DFT results

crystal, space group, case, functional, remark, result, expt.
TiSnSe2S2, P2/m, 2 + 2 superlattice, r2SCAN+D3(BJ), -, density 4.712 g/cm³; mean distance to the nearest neighbour 2.534 Å; lattice constant a 6.401 Å; lattice constant b 3.573 Å; lattice constant c 11.98 Å; β of the conventional cell 90.34 °, -
AlCd2HfPd4, P4/nmm, 2/2 superlattice, DFT (r2SCAN), -, density 10.80 g/cm³; mean distance to the nearest neighbour 2.749 Å; lattice constant a 4.484 Å; lattice constant c 13.09 Å; mean distance from Hf to its 8 nearest neighbours 2.825 Å; mean distance from Al to its 8 nearest neighbours 2.729 Å, -
TaMoRu2Si2, Pmm2, 2 + 2 superlattice, DFT (r2SCAN), -, density 10.35 g/cm³; mean distance to the nearest neighbour 2.527 Å; lattice constant a 2.846 Å; lattice constant b 4.170 Å; lattice constant c 14.46 Å; mean distance from Mo to its 14 nearest neighbours 2.793 Å, -
Ir3Sn, Pm-3m, -, DFT (r2SCAN), -, density 18.59 g/cm³; lattice constant a 3.961 Å; mean distance from Ir to its 12 nearest neighbours 2.801 Å, -
NiRhTa2, Pmm2, 3/3 superlattice, DFT (r2SCAN), -, density 14.54 g/cm³; mean distance to the nearest neighbour 2.664 Å; lattice constant a 2.790 Å; lattice constant b 13.51 Å; lattice constant c 4.760 Å; mean distance from Rh to its 12 nearest neighbours 2.787 Å, -
BaAgSb, P63/mmc, -, DFT (PBEsol), -, density 6.699 g/cm³; mean distance to the nearest neighbour 3.042 Å; lattice constant a 4.796 Å; lattice constant c 9.133 Å; mean distance from Sb to its 3 nearest neighbours 2.769 Å, "a = 4.837, c = 9.177 Å (diffraction)"
ordered Co2FeAl0.5Ga0.5, Pmmn, 2/2 superlattice, DFT (PBEsol), -, density 8.271 g/cm³; mean distance to the nearest neighbour 2.432 Å; lattice constant a 3.980 Å; lattice constant b 5.625 Å; lattice constant c 7.965 Å; mean distance from Al to its 8 nearest neighbours 2.436 Å, -
S4SnTi, P222_1, 2/2 superlattice, DFT (r2SCAN), -, density 3.028 g/cm³; mean distance to the nearest neighbour 2.319 Å; lattice constant a 5.667 Å; lattice constant b 10.11 Å; lattice constant c 5.645 Å; mean distance from Sn to its 4 nearest neighbours 2.408 Å, -
FeNi2V, P4/mmm, -, DFT (PBEsol), doubtful, density 8.628 g/cm³; mean distance to the nearest neighbour 2.432 Å; lattice constant a 3.439 Å; lattice constant c 3.649 Å; mean distance from Ni to its 12 nearest neighbours 2.482 Å, -
ordered Mo0.5W0.5Si0.5Ge1.5, Amm2, 1/1 superlattice, DFT (r2SCAN), -, density 9.949 g/cm³; mean distance to the nearest neighbour 2.639 Å; lattice constant a 4.660 Å; lattice constant b 4.657 Å; lattice constant c 8.088 Å; mean distance from W to its 10 nearest neighbours 2.688 Å, -
ordered Mo0.5W0.5Cr2, F-43m, 1/1 superlattice, DFT (r2SCAN), -, density 10.51 g/cm³; mean distance to the nearest neighbour 2.524 Å; lattice constant a 6.756 Å; mean distance from W to its 16 nearest neighbours 2.832 Å; mean distance from Mo to its 16 nearest neighbours 2.832 Å, -
FRb, Cmcm, -, r2SCAN+rVV10, -, density 4.302 g/cm³; mean distance to the nearest neighbour 2.750 Å; lattice constant a 3.512 Å; lattice constant b 10.44 Å; lattice constant c 4.401 Å; mean distance from Rb to its 5 nearest neighbours 2.803 Å, "FRb (NaCl structure, Fm-3m): density = 3.8665 g/cm³"